- Cu4Ni in I4/mmm, no. 139: EAM (force field) lowest optical-branch frequency at the BZ center (negative for an imaginary mode) 104.4 1/cm
- Bi2NbSi2Zr in P4mm, no. 99, ε_[001] = -1.2%, uniaxial: HSE06 (remark: doubtful) near-Fermi-level density of states (DOS, window half-width ≈ 0.2 eV) 0.242 states/eV per atom
- Fe3Al2Ga in P-3m1: HSE06 magnetic moment 1.07 μ_B/atom
- Mn3Pd7 in C2/m, spins ferromagnetic: vdW-DF-cx near-Fermi-level density of states (DOS, window half-width ≈ 0.4 eV) 0.851 states/eV per atom, DOS spin polarization near EF 22.15 %, highest spin magnetic moment among all atomic sites 3.860 μB
- AgZrNO in P4/mmm: r2SCAN theoretical Eg 0.00 eV
- GaInO4Zn in R3m, no. 160: HSE06 theoretical smallest valence-to-conduction band gap at the same k-point 2.959 eV; vs experimental value: GaInO4Zn (R-3m): band gap 3.5 eV (single crystal)
- UIr2Ge2 in I4/mmm, +2% biaxial strain in the (001) plane: HSEsol (remark: not the ground state) theoretical Eg 0.00 eV
- CoMo2 in I4/mcm, no. 140: PBEsol+DMFT theoretical Eg 0.00 eV
- BaNdO5V2 in P4/mmm, no. 123, at the lattice parameters of BaNdMn2O5: PBEsol+DMFT largest persistent d-electron local moment in the paramagnet 1.567 μB, maximum equal-time d-shell moment 2.125 μB, ratio of the quasiparticle effective mass to the band mass 3.321
- AgBCdHgSe4 in I-4, no. 82, ε_[100] = +3%, uniaxial: HSE06 V/N 24.2 A^3/atom
- AuCu3Sn4 in P-3m1, no. 164, ε_[11-20] = -1%, uniaxial: r2SCAN a 4.208 angstrom, c 10.31 angstrom, ρ_calc 9.132 g cm⁻³, ⟨dNN⟩ 2.619 angstrom, smallest first-neighbour distance of tin 2.698 angstrom, maximum first-shell bond length around tin 2.834 angstrom
- La4Pb2O in I4/mmm, -2.4% uniaxial strain along [100]: PBEsol near-Fermi-level density of states (DOS, window half-width ≈ 0.2 eV) 1.207 states/eV per atom, strain energy per atom 4.912 meV/atom, longitudinal stress in uniaxial tension (+) or compression (−) -2.007 GPa
- CGaIr3 in Pm-3m, no. 221: WC near-Fermi-level density of states (DOS, window half-width ≈ 0.2 eV) 0.775 states/eV per atom
- Cl2Ga in Cm, no. 8: HSE06 (remark: doubtful) average electron effective mass 1.26 m0
- WZrS2Se2 in P3m1: GFN1-xTB (tight binding) (remark: doubtful: it relaxed to a cell whose proportions differ from the given one's by over 8%) theoretical Eg 0.00 eV
- Cd2F7K3 in I4/mmm, no. 139, at the lattice parameters of K3Zn2F7: r2SCAN median energy of optical excitations 16.00 eV
- Au4Cu3 in Immm, no. 71: PBEsol (remark: without LO-TO splitting) maximum zone-center phonon frequency (no LO-TO splitting) 200 1/cm
- CoHf4Ru3 in Pmmm, no. 47: LDA near-Fermi-level density of states (DOS, window half-width ≈ 0.2 eV) 0.579 states/eV per atom, highest spin magnetic moment among all atomic sites 0.000 μB
- As3La3P2SbSc3 in Cm, no. 8: PET-MAD-S 1.6 (machine-learned potential) V/N 25.5 A^3/atom
- TiPtSi in P63mc: PET-OMat-S (machine-learned potential) lowest optical-branch frequency at the BZ center (negative for an imaginary mode) 85.81 1/cm
- reidite (O4SiZr): GLLB-SC theoretical Eg 7.48 eV; vs experimental value: O4SiZr (I41/amd): band gap 7.1 eV (estimate from synchrotron-excited luminescence spectra)
- Ar in R-3m, no. 166, at 2 GPa: HSE06+D3 ρ_calc 2.150 g cm⁻³, ⟨dNN⟩ 3.520 angstrom, shortest distance between argon and a neighbouring atom 3.520 angstrom; vs experimental value: Ar (fcc, Fm-3m) at ambient pressure: density 1.77 g/cm³
- O7Sb2Zn2 in C2/m, no. 12, ε_[001] = +1.2%, uniaxial: HSE06 average electron effective mass 0.31 m0
- Mn3FeB3C in Pm, +2.4% biaxial strain in the (001) plane, other dimensions held: HISS magnetic moment 1.42 μ_B/atom